DFT results

r2SCANh run on Ba5O15Ta4 (P-3m1) finished: ε(0) = 37.4 [observed: static permittivity 28 (powder, microwave resonator)]
r2SCAN run on Ni3PtZn4 (Pmmm) finished: minimum over directions of the r2SCAN phonon-limited resistivity ρ at room temperature = 3.09 μΩ·cm, resistivity anisotropy ρ_max/ρ_min (r2SCAN) = 2.18, phonon contribution to the resistivity at 77 K (Ziman formula, r2SCAN meta-GGA) = 0.76 μΩ·cm, r2SCAN relative temperature coefficient of the electron-phonon resistivity, d(ln ρ)/dT, at room temperature = 0.358 % per K, r2SCAN plasma frequency = 6.09 eV, r2SCAN resistivity of a square wire of width 8 nm at room temperature = 11.5 μΩ·cm
r2SCAN run on GaMnRh2 (Fm-3m) finished: volume per atom = 13.7 Å3/atom
r2SCAN run on C4Sc3 (P4/n) finished: ρ_calc = 3.62 g/cm3, energy above the convex hull of competing phases = 67 meV per atom, cohesive energy (E_coh) = 6.56 eV per atom, D(E_F) = 0.26 per eV per atom
phonons alone in r2SCAN, at 300 K run on Rh3Y4 (R-3m), spin-orbit: if heavy finished: resistivity due to phonon scattering at room temperature, calculated with the r2SCAN functional and any correction for spin-orbit interaction = 22.56 μΩ·cm, r2SCAN electron mean free path at room temperature, including any spin-orbit correction = 8.7 nm
r2SCAN run on wurtsalt ZnZrN2 (P3m1) finished: shear modulus μ = 88.6 GPa, Young's modulus = 231 GPa
r2SCAN run on SrCaSn2O6 (R3) finished: bulk elastic modulus = 129 GPa
PBEsol run on V2CrFe (Fm-3m), (211) surface, no spin finished: surface formation energy = 3.55 J m⁻²
r2SCAN+U run on La3MoO6 (R-3) (remark: the magnetic order is undecided) finished: total magnetic moment per atom = 0.00 Bohr magnetons per atom
Boltzmann equation in r2SCAN+U run on Ca2O8W3 (Cm) finished: proportion of κ_lat due to intermode phonon tunnelling at room temperature (Boltzmann transport, r²SCAN+U) = 1.89 %, κ_lat anisotropy ratio (max/min) at room temperature from BTE calculations using r2SCAN with a Hubbard U correction = 1.86, smallest principal value of the lattice thermal conductivity tensor at room temperature from the Boltzmann transport equation with r²SCAN+U = 7.25 W/m·K, average frequency-normalised phonon broadening at room temperature at the r2SCAN+U level = 1.1 %, average κ_lat (r2SCAN+U, 300 K) = 10.63 W/m·K
r2SCAN+U run on Cu3VO4 (Cm) finished: ρ_calc = 5.51 g/cm3
PBEsol run on Ag3Cd4Ti2V7 (P4/mmm) finished: volume per atom = 15.7 Å3/atom
r2SCAN+rVV10 run on Ag3Au3Ta2Te8 (11-20) (R3m) finished: surface formation energy = 0.53 J m⁻²
vdW-DF-cx run on TiNb2Te6 (R-3) finished: ΔE_f = -0.52 eV per atom
r2SCAN, at 300 K with vibrations run on BO3Rh (P6_322) finished: r2SCAN volume at room temperature including vibrational effects = 9.24 Å3/atom
r2SCAN+U run on Nb3VO5 (P-1) finished: bulk elastic modulus = 104 GPa
r2SCANh run on F6NaNb2O5Ta (C2/c) (remark: without LO-TO splitting) finished: ω_max(Γ) = 897 cm⁻¹
r2SCAN run on B6Mo2Sc (R-3m) finished: bulk elastic modulus = 264 GPa
r2SCAN run on N2TiZn (Pna2_1) (remark: without LO-TO splitting) finished: ω_max(Γ) = 771 cm⁻¹
r2SCAN run on AlMnPt (P6_3/mmc) finished: ρ_calc = 10.30 g/cm3, energy above the convex hull of competing phases = -14 meV per atom, cohesive energy (E_coh) = 5.00 eV per atom, D(E_F) = 0.31 per eV per atom
r2SCAN+rVV10 run on Al2SbAs (P-4m2) finished: bulk elastic modulus = 66 GPa
r2SCAN run on Al4C4Th (01-11) (P-3m1) finished: surface formation energy = 1.25 J m⁻²
PBE0 run on Cl4Cs2O2W (Imm2) finished: volume per atom = 30.2 Å3/atom
r2SCAN with the gap of HSE06, with independent particles run on KBaPb2Hf2TiTaS12 (Pm) finished: extinction coefficient κ of the film at a wavelength of 248 nm = 1.59, n_film(248 nm) = 2.71
r2SCAN+rVV10, with independent particles run on BiCdRh (F-43m), gap: HSE06, wavelength: 230, period: 93, width: 28, height: 139 finished: n_film(230 nm) = 2.17, extinction coefficient κ of the film at a wavelength of 230 nm = 2.04
r2SCAN+rVV10 run on BeI4Sr (Pnma) finished: volume per atom = 38.0 Å3/atom
r2SCAN run on Mg2Ir3Ge5 (I-43m) finished: volume per atom = 16.8 Å3/atom
r2SCAN+rVV10 run on Br7I3Li2O8W4 (P-1) finished: ΔE_f = -1.51 eV per atom
r2SCAN+rVV10 run on LaAgSe2 (P-421m) finished: ΔE_f = -1.48 eV per atom
r2SCAN, at 300 K with vibrations run on GeO4Pt (P2/m) finished: r2SCAN volume at room temperature including vibrational effects = 10.21 Å3/atom
r2SCAN+rVV10 run on In2IrPd (P4/mmm) finished: energy above the convex hull of competing phases = 19 meV per atom, D(E_F) = 0.21 per eV per atom
r2SCAN+DMFT at 600 K with no U on the anions, paramagnetic run on rutile O2Re, double counting: following, kelvin: 600, wavelength: 633 finished: DMFT energy of the lowest plasmon for the most conductive or the average polarisation = 3.63 eV